First-principles data

* In3Ga2P3As2 (Imm2), +2% biaxial strain in the (001) plane, other dimensions held: HSE06 (remark: without LO-TO splitting) top optical phonon 334 cm⁻¹
* rhombohedral SrAu (#166): PET-MAD-S 1.6 (machine-learned potential) (remark: without LO-TO splitting) top optical phonon 139 cm⁻¹
* SrCo2Ge2 (I4/mmm): HSEsol (remark: without LO-TO splitting) top optical phonon 318 cm⁻¹
* rhombohedral NaYIn$_2$Br$_6$ (#146): SevenNet-0 (machine-learned potential) (remark: without LO-TO splitting) top optical phonon 158 cm⁻¹
* trigonal BaLaPd$_2$P$_2$ (#164): PET-MAD-S 1.6 (machine-learned potential) (remark: without LO-TO splitting) top optical phonon 225 cm⁻¹
* trigonal Li$_4$Se$_3$S (#156), +5.4% shear, axes [0001] and [11$\bar{2}$0]: PBEsol (remark: without LO-TO splitting) top optical phonon 343 cm⁻¹
* monoclinic Ga$_3$Al$_2$Bi$_3$Sb$_2$ (#5), biaxially strained by +2.4% in the (001) plane: PBEsol (remark: without LO-TO splitting) top optical phonon 281 cm⁻¹
* trigonal ScGaAl$_2$N$_4$ (#156), pressurized to 3 GPa: r2SCAN (remark: without LO-TO splitting) top optical phonon 800 cm⁻¹
* B3 ZnO, uniaxial [110] strain of -1.6%: LDA (remark: without LO-TO splitting) top optical phonon 414 cm⁻¹ [expt.: ZnO (P63mc): highest zone-centre phonon = 552 cm⁻¹ (the silent B1 mode, at 10 K, by inelastic neutron scattering, on a single crystal)]
* tetragonal SnSe$_2$ (#122), uniaxial [110] strain of -4.5%: PBEsol (remark: doubtful: it relaxed to a cell whose proportions differ from the given one's by over 8%; without LO-TO splitting) top optical phonon 237 cm⁻¹
* tetragonal Cd$_2$GeSiN$_4$ (#82), constrained to the Zn$_2$GeSiN$_4$ lattice: r2SCAN+D3(BJ)-ATM (remark: without LO-TO splitting) top optical phonon 1021 cm⁻¹
* monoclinic NaLiZrSe$_3$ (#12), biaxially strained by +0.8% in the (001) plane: PBEsol (remark: without LO-TO splitting) top optical phonon 274 cm⁻¹
* D022 VNi$_3$, +2.25% shear, axes [100] and [001]: PET-OMat-S (machine-learned potential) (remark: without LO-TO splitting) top optical phonon 269 cm⁻¹
* AlRh2Si (P4/mmm): MACE-MPA-0 (machine-learned potential) (remark: without LO-TO splitting) top optical phonon 383 cm⁻¹
* CaCdOTe (P63mc): HSE06 (remark: without LO-TO splitting) top optical phonon 530 cm⁻¹
* rhombohedral Cd$_2$Fe$_3$Si (#166), biaxially strained by +0.8% in the (0001) plane: PBEsol (remark: without LO-TO splitting) top optical phonon 415 cm⁻¹